DFT results

Formula & Symmetry & Functional & Cell volume per atom [Å^3/atom] & expt. \\
\hline
Pt$_4$NiKSi$_3$ & Cmcm & r²SCAN & 16.8 & - \\
N$_2$H$_8$ReCl$_6$ & Fm$\bar{3}$m & r2SCAN+rVV10 & 13.7 & - \\
Fe$_2$Mn$_3$B$_2$ & C2/c & r²SCAN & 10.5 & - \\
Cs4FeS5 & P-1 & r2SCAN+rVV10 & 33.3 & - \\
SnCaRa & Pnma & PBE & 40.3 & - \\
TiZnBi$_2$O$_6$ & Cm & HSE06+D3 & 13.3 & - \\
IrOs$_5$Ta$_2$B & P4/nmm & r²SCAN & 14.0 & - \\
WCu$_2$S$_4$ & P$\bar{4}$2c & r²SCAN & 22.8 & - \\
MnSrBr$_4$ & P2/m & r2SCAN+U+rVV10 & 31.5 & - \\
Sb$_2$TeSe$_2$ & R$\bar{3}$m & r2SCAN+D4 & 29.3 & Sb2TeSe2 (R3m): volume = 28.79 Å³/atom (diffraction) \\
Li$_3$P$_7$ & P6$_3$ & r²SCAN & 23.5 & - \\
KLaZr2S6 & C2/m & r²SCAN & 30.4 & - \\
TmB3O6 & R3 & PBE & 8.1 & - \\
Hf$_2$CN$_4$ & P$\bar{3}$m1 & r2SCAN+rVV10 & 12.2 & - \\
Ba$_3$SiO$_5$ & P$\bar{4}$3m & HSE06 & 18.3 & Ba3SiO5 (I4/mcm): volume = 16.62 Å³/atom (diffraction) \\
BeNbB & P6$_3$/mmc & r²SCAN & 10.1 & - \\